Calculated properties

YFe (P63/mmc) was studied in HSE06, where its average volume per atom equals 20.0 Å3/atom.
Within MACE-MPA-0 (machine-learned potential), orthorhombic HfPt6Al (Amm2, no. 38) is found to have an average volume per atom of 15.7 Å3/atom.
LaSb2O4Cl (P4/mmm) was studied in r2SCAN, where its average volume per atom equals 16.6 Å3/atom.
monoclinic C4H14Br2CoN2O6 (P2_1/c, no. 14) was studied in HSE06, where its average volume per atom equals 11.9 Å3/atom.
Within PET-OMat-S (machine-learned potential), tetragonal Sc3Ag2 (I4/mmm, no. 139) is found to have an average volume per atom of 21.5 Å3/atom.
C2H6Hg (P21/c) was studied in r2SCAN+D3(BJ), where its average volume per atom equals 10.5 Å3/atom.
cubic Li2AgIn (F-43m, no. 216) was studied in WC, where its average volume per atom equals 17.1 Å3/atom. As measured, Li2AgIn (F-43m) has a volume of 17.74 Å³/atom (diffraction).
rhombohedral NbSi4C5 (R3m, no. 160) was studied in r2SCAN, where its average volume per atom equals 11.1 Å3/atom.
rhombohedral SnGeO3 (R-3, no. 148) was studied in r2SCAN+rVV10, where its average volume per atom equals 14.6 Å3/atom.
orthorhombic Fe4Si3Ge3 (C222, no. 21) (+1.5% [001] uniaxial strain) was studied in CHGNet 0.3.0+D3(BJ) (machine-learned potential), where its average volume per atom equals 12.6 Å3/atom.
Within r2SCAN, tetragonal Sr4Zr3O10 (I4/mmm, no. 139) (+2% [110] uniaxial strain) is found to have an average volume per atom of 14.9 Å3/atom.
rhombohedral Ba2LaRuO6 (R-3, no. 148) (-0.8% [1-100] uniaxial strain) was studied in HSE06, where its average volume per atom equals 15.5 Å3/atom. In experiments on unstrained Ba2LaRuO6 (P-1), the volume is 15.59 Å³/atom (diffraction).